Calculated properties

crystal, space group, functional, volume [Å³ per atom], experiment
MgSiO3 ilmenite, -, PBE, 9.1, volume 8.75 Å³/atom (diffraction)
U2BN2, Cmcm, r2SCAN, 13.1, -
AlSi3P, Cc, r²SCANh, 20.5, -
PbPdCa, P-62m, r2SCAN, 23.3, volume 23.00 Å³/atom (diffraction)
rutile SnO2, -, r²SCAN+rVV10, 12.0, volume 11.91 Å³/atom (diffraction)
RuCsBr6, R-3m, r²SCAN+rVV10, 34.6, -
Pd2ScSi2, I4/mmm, r2SCAN, 16.0, -
IrFe2O6, P42/mnm, r²SCAN+U, 10.5, -